rhombohedral InAl(BO3)2 [R-3] was studied in DFT-r2SCAN, where its bulk modulus equals 199 GPa.
Ti2CS [P63/mmc] was studied in the RPA on formation and cohesion (on r²SCAN's orbitals) (remark: from hcp Ti), where its formation energy by the RPA equals -1.37 eV per atom.
Within DFT-r2SCAN, half-Heusler MgNiBi [F-43m] is found to have a shear modulus of 41 GPa and a Young's modulus of 104 GPa.
Within r²SCAN+rVV10, orthorhombic As2Te5 [Fdd2] is found to have a net moment of 0.00 μB per atom.
Zr2IrAl3 [P63/mmc] was studied in DFT-r2SCAN, where its bulk modulus equals 152 GPa.
orthorhombic BaPd2In (2 0 1) [Pnma] was studied in DFT-r2SCAN, where its surface energy equals 0.76 J/m².
Within DFT-r2SCAN, AcGaO3 [R-3c] is found to have a density of 9.30 g/cm³, an energy above competing phases of -46 meV/atom and a cohesive energy of 5.94 eV/atom.
Within DFT-r2SCAN, orthorhombic Mn5FeCo6 [Cmmm] is found to have a net moment of 2.26 μB per atom.
Within derived from r²SCAN and from AFQMC on cohesion (with the RPA's size correction), trigonal CaZn2N2 [P-3m1] is found to have a cohesive energy by AFQMC per volume of 0.2773 eV/Å³.
Within r²SCAN+rVV10, monoclinic AgGa(SeO4)2 [C2/m] is found to have a density of 4.99 g/cm³, an energy above competing phases of -9 meV/atom and a cohesive energy of 3.81 eV/atom.
ThNi2Al [P63/mmc] was studied in DFT-r2SCAN, where its net moment equals 0.00 μB per atom.
Within DFT-r2SCAN, TbPtGe2 [Immm] is found to have an energy of formation of -0.96 eV per atom.
Within DFT-r2SCAN, tetragonal Fe2Be [I4/mcm] is found to have a largest atomic moment of 2.67 μB, a magnetisation of 1.87 T, a size of the spin polarisation at Fermi level of 34 % and a lead of parallel spins over the best other order of 177 meV per magnetic atom.
Within PBEsol+DMFT at 600 K with a fixed double counting, paramagnetic, tetragonal FeCuAl [P4/nmm] is found to have a paramagnet's gap by DMFT of 0.0 eV, a mass enhancement by DMFT of 3.03, an electronic heat capacity coefficient γ by DMFT, per formula unit of 30.7 mJ/(mol K²), a largest instantaneous local moment along one axis by DMFT of 2.10 μB and a lasting local moment by DMFT of 1.31 μB.
Within DFT-HSE06, monoclinic PtAs2 [C2/c] is found to have an energy of formation of -0.50 eV per atom. In experiments on PtAs2 (Pa-3), the formation enthalpy is -176 kJ/mol (give or take 0.051, at 298 K, from decomposition pressures by torsion effusion).
trigonal Hf2TiC3 [P-3m1] was studied in r²SCAN+DMFT at 600 K with a fixed double counting, paramagnetic, where its paramagnet's gap by DMFT equals 0.0 eV, its mass enhancement by DMFT equals 1.02, its electronic heat capacity coefficient γ by DMFT, per formula unit equals 1.8 mJ/(mol K²), its instantaneous local moment by DMFT equals 1.454 μB and its lasting local moment by DMFT equals 0.06 μB.